## tungsten diselenide, nanosheet
PET-MAD-S 1.6 (machine-learned potential) results
mean 2D Young's modulus: 109.6 N/m

## CdHgZn2Te4 in R3m, +0.75% biaxial strain in the (0001) plane
DFT-PBEsol results
atomic volume: 31.4 Å^3/atom

## Zn3SeTe2 in Cmc21, no. 36
Stillinger-Weber (force field) results
atomic volume: 26.5 Å^3/atom

## WV in Pm-3m, no. 221
WC results
computed band-gap energy: 0.00 eV

## C15 V2Zr in Fd-3m, no. 227, +1.2% biaxial strain in the (001) plane
DFT-PBEsol results
atomic volume: 16.0 Å^3/atom
experimental value: unstrained V2Zr (Fd-3m): volume 17.01 Å³/atom (diffraction)

## SnSi in F-43m, -3% biaxial strain in the (111) plane
DFT-PBEsol results
atomic volume: 25.7 Å^3/atom

## MoNbTi2N4 in P3m1, no. 156, -0.5% uniaxial strain along [1-100]
DFT-PBE results
computed band-gap energy: 0.00 eV

## Os2ThB2 in Fddd, no. 70, +1.5% biaxial strain in the (010) plane
DFT-PBEsol results
atomic volume: 15.2 Å^3/atom

## WO3 in Pm-3m, -1.5% uniaxial strain along [001]
vdW-DF-cx results
remark: without LO-TO splitting
highest phonon wavenumber at q = 0 (without LO–TO splitting): 658 1/cm

## magnesium sulfide in P63mc, no. 186, -1.5% uniaxial strain along [1-100]
PBEsol+D3 results
effective mass of electrons: 0.25 mₑ

## Sn5Cr3Er2 in C2/c, no. 15
DFT-PBE results
atomic volume: 22.2 Å^3/atom

## dinickel germanide in P63/mmc, no. 194, on the lattice of Ni2Si
PW91 results
DOS within ~0.2 eV of EF: 0.576 states/eV per atom
largest atomic spin magnetic moment: 0.000 Bohr magnetons

## Ti2WMoSi4 in Pm, +2% biaxial strain in the (001) plane
DFT (LDA) results
DOS within ~0.2 eV of EF: 0.455 states/eV per atom
energy relative to the unstrained structure: 11.50 meV atom⁻¹
average in-plane stress (tensile positive): 6.552 GPa

## WTeS6 in P4/mmm, no. 123
DFT-r2SCAN results
DOS within ~0.2 eV of EF: 0.681 states/eV per atom

## W2HfN3 in P-3m1, no. 164, on the lattice of HfNb2N3
DFT-PBEsol results
average nearest-neighbor distance: 2.182 Å
mean W-site bond distance (CN = 6): 2.200 Å

## RbK3V2F12 in P-4m2
PBE+U results
net magnetization: 0.11 μ_B/atom